Computed values

## wurtzite ZnS [P63mc], -1% biaxial strain in the (0001) plane
DFT (PBE) results
atomic volume: 19.9 Å^3/atom
lab value: unstrained ZnS (P63mc): volume = 19.81 Å³/atom (diffraction)

## PdPt3SiGe3 [Pm], +0.8% biaxial strain in the (010) plane
DFT (PBE) results
atomic volume: 16.7 Å^3/atom